Within r²SCAN+rVV10, LiAsTe2 [R-3m] is found to have an average volume per atom of 25 Å3/atom.
Within r²SCAN+rVV10, scheelite-type sodium perrhenate is found to have an average volume per atom of 13 Å3/atom.
cesium calcium bromide [Pnma] was studied in r²SCAN+rVV10, where its average volume per atom equals 36 Å3/atom.
Mn2SbI [R-3m] was studied in r²SCAN+rVV10, where its average volume per atom equals 26 Å3/atom.
Mg3In [Cmmm] was studied in DFT-r2SCAN, where its average volume per atom equals 23 Å3/atom.
Within DFT-r2SCAN, Sr2CdO2Cl2 [C2/m] is found to have an average volume per atom of 22 Å3/atom.
Rb2InCrBr6 [P-1] was studied in DFT-r2SCAN, where its average volume per atom equals 34 Å3/atom.
Within r²SCAN+rVV10, arsenic trisulfide [P21] is found to have an average volume per atom of 25 Å3/atom. When As2S3 (P21/c) is measured, the volume is 23.38 Å³/atom (diffraction).
PbBiO2I [Cmmm] was studied in DFT-HSE06, where its average volume per atom equals 23 Å3/atom.
PbNb2CF2 [P-3m1] was studied in DFT-PBEsol, where its average volume per atom equals 16 Å3/atom.
WOBr3 [C2/m] (no spin) was studied in DFT-r2SCAN, where its average volume per atom equals 27 Å3/atom.
Within r²SCAN+rVV10, Cs3K2ThP3 [C2/m] is found to have an average volume per atom of 40 Å3/atom.
K2PdAs [Cmcm] was studied in DFT-PBEsol, where its average volume per atom equals 27 Å3/atom.
Within DFT-PBEsol, YPd2Be2 [P4/mmm] is found to have an average volume per atom of 15 Å3/atom.
hafnium disulfide [Pa-3] was studied in r²SCAN+rVV10, where its average volume per atom equals 20 Å3/atom.
Within DFT-r2SCAN, ZrNbTc2 [Fm-3m] is found to have an average volume per atom of 17 Å3/atom.
ZrOsAs [P-62m] was studied in DFT-r2SCAN, where its average volume per atom equals 17 Å3/atom.
Within DFT-r2SCAN, La2BiThO4 [P4/mmm] is found to have an average volume per atom of 20 Å3/atom.
CsCuSe4 [P212121] was studied in r²SCAN+rVV10, where its average volume per atom equals 29 Å3/atom.
HoLu3 [Pm-3m] was studied in DFT-r2SCAN, where its average volume per atom equals 30 Å3/atom.
Within DFT-r2SCAN, TiMo [Pm-3m] is found to have an average volume per atom of 16 Å3/atom.
SrNiSb [Pnma] was studied in DFT-r2SCAN, where its average volume per atom equals 23 Å3/atom.
Li2PdPb [F-43m] was studied in DFT-r2SCAN, where its average volume per atom equals 17 Å3/atom.
half-Heusler yttrium platinum antimonide was studied in DFT-HSE06, where its average volume per atom equals 24 Å3/atom. Experimentally, it has a volume of 23.05 Å³/atom (diffraction).